{"formula": "GeSi5N8", "sg": "Pm", "case": "+3% uniaxial strain along [010]", "xc": "DFT-PBE", "lattice constant a [Å]": 7.677, "lattice constant b [Å]": 3.044, "lattice constant c [Å]": 7.701, "density [g/cm³]": 3.455, "mean distance to the nearest neighbour [Å]": 1.753, "shortest distance from Si to its first shell of neighbours [Å]": 1.727}
{"formula": "tetragonal As4CZr4", "sg": "I4/mmm, tetragonal", "case": "+3% (001) biaxial strain", "xc": "DFT-PBEsol", "lattice constant a [Å]": 4.778, "lattice constant c [Å]": 20.74, "density [g/cm³]": 4.745, "mean distance to the nearest neighbour [Å]": 2.528, "shortest distance from Zr to its first shell of neighbours [Å]": 2.389, "longest distance from Zr to its first shell of neighbours [Å]": 2.608}
{"formula": "orthorhombic ordered Ta0.5Nb0.5N", "sg": "Pmma, orthorhombic", "xc": "DFT-PBEsol", "lattice constant a [Å]": 5.537, "lattice constant b [Å]": 2.951, "lattice constant c [Å]": 5.112, "density [g/cm³]": 12.00, "mean distance to the nearest neighbour [Å]": 2.193}
{"formula": "A15 GeNb3", "sg": "Pm-3n, cubic", "xc": "DFT-PBEsol", "lattice constant a [Å]": 5.103, "density [g/cm³]": 8.782, "mean distance to the nearest neighbour [Å]": 2.627, "experimental value": "a = 5.168 Å (cubic, X-ray diffraction), density = 8.47 g/cm³ (β-W type, X-ray density)"}
{"formula": "trigonal CdGeN2", "sg": "P3m1, trigonal", "case": "+3% (0001) biaxial strain", "xc": "DFT-PBE", "lattice constant a [Å]": 3.427, "lattice constant c [Å]": 5.732, "density [g/cm³]": 6.069, "mean distance to the nearest neighbour [Å]": 1.970, "strain normal to the (0001) plane [%]": -1.587}
{"formula": "Li8GeO6", "sg": "P63cm", "xc": "DFT (LDA)", "lattice constant a [Å]": 5.386, "lattice constant c [Å]": 10.51, "density [g/cm³]": 2.821, "mean distance to the nearest neighbour [Å]": 1.852, "experimental value": "a = 5.501, c = 10.722 Å (diffraction)"}
{"formula": "monoclinic ErFePrSi2", "sg": "C2/m, monoclinic", "xc": "DFT-PBE", "lattice constant a [Å]": 11.06, "lattice constant b [Å]": 4.160, "lattice constant c [Å]": 10.13, "β of the conventional cell [°]": 120.9}
{"formula": "rhombohedral Mn3NSn", "sg": "R-3m, rhombohedral", "case": "+1% (0001) biaxial strain", "xc": "DFT-PBE", "lattice constant a [Å]": 5.619, "lattice constant c [Å]": 7.044, "density [g/cm³]": 7.696, "mean distance to the nearest neighbour [Å]": 2.164, "shortest distance from Sn to its first shell of neighbours [Å]": 2.810, "longest distance from Sn to its first shell of neighbours [Å]": 2.854}
{"formula": "CsSbF6", "sg": "R-3", "xc": "DFT (LDA)", "lattice constant a [Å]": 7.568, "lattice constant c [Å]": 7.738, "density [g/cm³]": 4.785, "mean distance to the nearest neighbour [Å]": 2.032, "experimental value": "a = 7.904, c = 8.261 Å (single crystal, single-crystal X-ray diffraction)"}
{"formula": "Sn5Se4Te", "sg": "C2/m", "case": "at 0.5 GPa", "xc": "DFT-r2SCAN", "lattice constant a [Å]": 14.22, "lattice constant b [Å]": 4.294, "lattice constant c [Å]": 10.53, "density [g/cm³]": 6.154, "mean distance to the nearest neighbour [Å]": 2.978, "mean distance from the Sn site to its 6 nearest neighbours [Å]": 3.038}
{"formula": "Al8As7Sb", "sg": "Pm", "case": "-1.2% uniaxial strain along [010]", "xc": "DFT-r2SCAN", "lattice constant a [Å]": 9.699, "lattice constant b [Å]": 3.999, "lattice constant c [Å]": 9.699, "density [g/cm³]": 3.810, "mean distance to the nearest neighbour [Å]": 2.464, "shortest distance from Sb to its first shell of neighbours [Å]": 2.590}
{"formula": "AlInN2", "sg": "P3m1", "xc": "DFT-PBE", "lattice constant a [Å]": 3.335, "lattice constant c [Å]": 5.495, "density [g/cm³]": 5.330, "mean distance to the nearest neighbour [Å]": 1.967}